alpha-O5V2 by rev-vdW-DF2 → atomic volume 12.8 Å^3/atom [measured: volume = 12.91 Å³/atom (diffraction)]
Bi2Rb (Fd-3m, No. 227) by MS2 → atomic volume 35.7 Å^3/atom
half-Heusler CoSnTi by r2SCAN+D3 → atomic volume 17.1 Å^3/atom [measured: volume = 17.97 Å³/atom (diffraction)]
hexagonal B2Mg by AM05 → atomic volume 9.5 Å^3/atom [measured: volume = 9.68 Å³/atom (diffraction)]
D022 Al3Ti by rVV10 → atomic volume 15.9 Å^3/atom
B2CeCo3 (P6/mmm, No. 191) by MS2 → atomic volume 10.9 Å^3/atom [measured: volume = 11.23 Å³/atom (diffraction)]
dolomite C2CaMgO6, using the r²SCAN-relaxed structure by AFQMC (remark: in a supercell of 10 atoms, carried to the infinite crystal by the RPA) → atomic volume 10.7 Å^3/atom [measured: volume = 10.65 Å³/atom (diffraction)]
Cu2RbS4V (Ama2, No. 40) by vdW-DF3-opt2 → atomic volume 22.1 Å^3/atom [measured: volume = 22.71 Å³/atom (293 K, diffraction)]
AlLiO2 (P41212, No. 92) by r2SCAN → atomic volume 10.4 Å^3/atom [measured: volume = 10.52 Å³/atom (diffraction)]
perovskite F3KMg by r2SCAN-L → atomic volume 12.6 Å^3/atom [measured: volume = 12.70 Å³/atom (diffraction)]
Co2SiTi (Fm-3m, No. 225) by LDA → atomic volume 11.1 Å^3/atom
CaO11Ta4 (P6322, No. 182) by r2SCAN+D4 → atomic volume 12.8 Å^3/atom [measured: volume = 12.84 Å³/atom (diffraction)]
cubic CaTiO3 (Pm-3m) by SCAN → atomic volume 11.4 Å^3/atom [measured: CaTiO3 (Pnma): volume = 11.17 Å³/atom (298 K, diffraction)]
rock-salt ClRb by MS2 → atomic volume 35.8 Å^3/atom [measured: volume = 35.63 Å³/atom (diffraction)]
B6Eu (Pm-3m, No. 221) by r2SCAN → atomic volume 10.2 Å^3/atom [measured: volume = 10.51 Å³/atom (diffraction)]
thiospinel CuS4V2 by B3LYP → atomic volume 18.3 Å^3/atom
euclase (AlBeHO5Si) by BLYP → atomic volume 9.1 Å^3/atom [measured: volume = 8.67 Å³/atom (diffraction)]
L21 AlNi2Zr by r2SCAN+rVV10 → atomic volume 14.0 Å^3/atom
tetragonal perovskite O3PbTi by SCAN → atomic volume 13.1 Å^3/atom [measured: volume = 12.68 Å³/atom (298 K, diffraction)]
B8Na2O13 (P21/c, No. 14) by LDA → atomic volume 9.9 Å^3/atom [measured: volume = 10.47 Å³/atom (diffraction)]
skutterudite EuRu4Sb12 by r2SCAN+D3 → atomic volume 23.6 Å^3/atom
orthorhombic CaO3Zr by optB88-vdW → atomic volume 13.0 Å^3/atom [measured: volume = 12.87 Å³/atom (diffraction)]
hexagonal GeO2 by PBE → atomic volume 14.4 Å^3/atom [measured: volume = 13.54 Å³/atom (298 K, diffraction)]
A15 Nb3Al (Pm-3n) by vdW-DF-cx → atomic volume 17.1 Å^3/atom
Heusler Co2GaTi by PBE0 → atomic volume 12.7 Å^3/atom [measured: volume = 12.47 Å³/atom (diffraction)]
sulvanite-type Cu3NbS4 by LDA → atomic volume 19.1 Å^3/atom [measured: volume = 20.80 Å³/atom (294 K, diffraction)]
perovskite CrO3Sm by r2SCAN0 → atomic volume 11.2 Å^3/atom [measured: CrO3Sm (Pm-3m): volume = 11.50 Å³/atom (diffraction)]
Pt2Si (I4/mmm) by vdW-DF3-opt2 → atomic volume 15.6 Å^3/atom [measured: volume = 15.49 Å³/atom (diffraction)]
C11b MoSi2 by r2SCAN+rVV10 → atomic volume 13.3 Å^3/atom [measured: volume = 13.42 Å³/atom (diffraction)]
chalcopyrite CdGeP2 (I-42d) by MS2 → atomic volume 22.2 Å^3/atom [measured: volume = 22.15 Å³/atom (diffraction)]
ZnTe (F-43m) by BLYP → atomic volume 31.5 Å^3/atom [measured: volume = 28.22 Å³/atom (diffraction)]
B4CaO7 (P21/c, No. 14) by r2SCAN+rVV10 → atomic volume 9.7 Å^3/atom